DFT results

Formula	Space group	System	Method	Remark	Result	expt.
Pd3Nb2S8	Pbam	-	PET-OMat-S (machine-learned potential)	-	energy of formation -0.70 eV per atom	-
zinc-blende ZnS	F-43m	+1.5% shear strain between [001] and [110]	DFT-PBEsol	-	static permittivity 9.0	unstrained ZnS (sphalerite, F-43m): static permittivity = 8
tetragonal Li6SiWTe8	P-42m	+1.6% biaxial strain in the (001) plane	PET-MAD-S 1.6 (machine-learned potential)	-	volume 37.0 Å³ per atom	-
tetragonal BaTi2Sb2S	P4/mmm	-0.8% uniaxial strain along [001]	DFT-PBEsol	-	lattice constant a 4.682 Å; lattice constant c 6.442 Å; density 5.981 g/cm³; mean distance to the nearest neighbour 2.669 Å; shortest distance from Ti to its first shell of neighbours 2.341 Å; longest distance from Ti to its first shell of neighbours 2.341 Å	-
half-Heusler LiMgP	F-43m	-	GW (G0W0@PBE)	-	calculated smallest direct gap 3.468 eV	-
monoclinic Rb2Fe3ZnF12	C2/m	-	PBE+U	-	energy of formation -2.76 eV per atom	-
rhombohedral LaLuO3	R-3c	at 12 GPa	HSE06@PBE	-	calculated smallest direct gap 6.422 eV	LaLuO3 (Pnma): optical gap = 5.6 eV (at an unstated temperature, on a single crystal)
rhombohedral In2O3	R-3	-	HSE06@PBE	-	calculated smallest direct gap 2.663 eV	In2O3 (cubic, Ia-3): band gap = 2.8 eV
tetragonal BaAl2PbO6	I-42m	-	MACE-MPA-0+D3(BJ) (machine-learned potential)	-	lowest optical phonon at the zone centre (negative if imaginary) -111.6 cm⁻¹	-
ZrTi3O8	C222	+1.5% uniaxial strain along [001]	DFT-PBEsol	-	calculated band gap 2.19 eV	-
AlScTa2O8	P2	+2% uniaxial strain along [001]	SevenNet-l3i5 (machine-learned potential)	-	energy relative to the unstrained cell 3.335 meV/atom; uniaxial stress, positive in tension 4.834 GPa	-
As4Se4BrClI2	-	isolated sheet, +0.75% uniaxial strain along a shortest lattice vector	DFT-PBE	doubtful: the k-points may have missed a band edge, or a crossing of bands	electron affinity 4.07 eV	-
tetragonal Sr2HfTiO6	I4/m	-	DFT-PBEsol	doubtful	mean electron mass 0.76 electron masses	-
Mg6ZnO7	C2/m	-	DFT-PBEsol	-	mean electron mass 0.34 electron masses	-
trigonal LaTiO3	P3m1	on the lattice of LaLuO3	DFT-PBE	-	net moment 0.20 μB per atom	unstrained LaTiO3 (phase not stated): saturation moment per atom = 0.0014 μB (4.2 K, weak ferromagnet)
cubic W	Im-3m	-	DFT (r2SCAN)	-	density of states within about 0.2 eV of the Fermi level 0.392 states/eV per atom; mean Fermi velocity 8.519 10⁵ m/s	-
InI	-	isolated sheet, +1% uniaxial strain in its plane, at right angles to a shortest lattice vector	PET-OMAD-S (machine-learned potential)	without LO-TO splitting	top optical phonon 101 cm⁻¹	-
orthorhombic B3Al2Sb5	Imm2	-	SevenNet-0 (machine-learned potential)	-	elastic Debye temperature 274.7 K	-
β-Si3N4	-	-1.6% biaxial strain in the (0001) plane	DFT-PBEsol	-	volume 10.2 Å³ per atom	unstrained Si3N4 (P63/m): volume = 10.39 Å³/atom (150 K, diffraction)
tetragonal In2GaAlP4	P-4m2	-1% biaxial strain in the (001) plane	DFT (LDA)	-	mean electron mass 0.11 electron masses	-
GeSSe	C2	I212121 order	PET-MAD-S 1.6 (machine-learned potential)	-	volume 26.2 Å³ per atom	-
hexagonal TaN	P63/mmc	-	DFT-PBE	-	energy of formation -1.06 eV per atom	TaN (hexagonal): formation enthalpy = -251 kJ/mol (298 K)
NiAs-type FeTe	-	-	PBE+D2	-	density of states within about 0.2 eV of the Fermi level 0.983 states/eV per atom; spin polarisation near the Fermi level -35.76 %; largest spin moment on one atom 1.987 μB	FeTe (P4/nmm): ordered moment = 2.3 μB (for Fe, approximate)
WReS4	P-6m2	-	DFT (LDA)	-	density of states within about 0.2 eV of the Fermi level 0.541 states/eV per atom	-